Calculated properties

Q: What does SCAN+rVV10 give for Cu$_{4}$CdHgCl$_{8}$ (No. 38) (remark: doubtful: it includes the strain energy of another functional's geometry)?
A: The formation energy is -0.73 eV per atom.

Q: What does MACE-MPA-0 (machine-learned potential) give for ZrMn$_{2}$Cd$_{3}$ (No. 123) (remark: doubtful: it relaxed to a cell whose proportions differ from the given one's by over 8%)?
A: The bulk modulus B is 79 GPa.

Task: estimate the DFT (LDA) result for Ag$_{3}$Pd$_{5}$ (No. 44).
Answer: average DOS within approximately ±0.2 eV of the Fermi level 0.887 states/eV per atom

Q: What does SevenNet-l3i5 (machine-learned potential) give for LiMnAu2 (Fm-3m)?
A: The bulk modulus B is 115 GPa.

Q: What does RPA@PBEsol give for Mn$_{2}$FeCoNi$_{2}$ (No. 156) (remark: doubtful: it includes the strain energy of another functional's geometry)?
A: The formation energy is -0.01 eV per atom.

Task: estimate the MACE-MPA-0 (machine-learned potential) result for ScMn$_{2}$In$_{4}$ (No. 139).
Answer: formation energy 0.00 eV per atom

Q: What does PBEsol+DMFT give for Ni$_{2}$CuAl$_{4}$ (No. 12)?
A: The largest screened d-shell local moment in the paramagnetic phase is 0.003 μ_B, the max. d-shell μ$_{inst}$ is 0.929 μ_B and the m*/m$_{band}$ is 1.107.

Task: estimate the DFT-PBEsol result for UPdBi$_{2}$ (No. 129).
Answer: volumetric mass density 13.27 g/cm3, mean NN distance 2.997 Å, lattice parameter along the a axis 4.530 Å, c lattice constant 9.301 Å and mean radius of the first coordination shell around the bismuth site 3.155 Å

Task: estimate the SevenNet-l3i5 (machine-learned potential) result for Mg$_{4}$Ta$_{2}$O$_{9}$ (No. 143) (remark: without LO-TO splitting).
Answer: highest-frequency Γ mode without LO–TO splitting 819 cm^-1
When Mg4Ta2O9 (P-3c1) is measured, the highest zone-centre phonon is 823 cm⁻¹ (powder, 84 K, Raman scattering).

Task: estimate the DFT (LDA) result for RhPtAl$_{2}$ (No. 225) (at the lattice parameters of RhNiAl$_{2}$).
Answer: average DOS within approximately ±0.2 eV of the Fermi level 0.597 states/eV per atom and mean Fermi velocity ⟨v$_{F}$⟩ 5.028 10⁵ m/s

Task: estimate the DFT-PBEsol result for TiMo5Ge2 (P-4m2).
Answer: V/N 14.8 Å³/atom

Q: What does PET-OMat-S (machine-learned potential) give for ScZr$_{4}$TiSi$_{4}$ (No. 83)?
A: The V/N is 18.3 Å³/atom.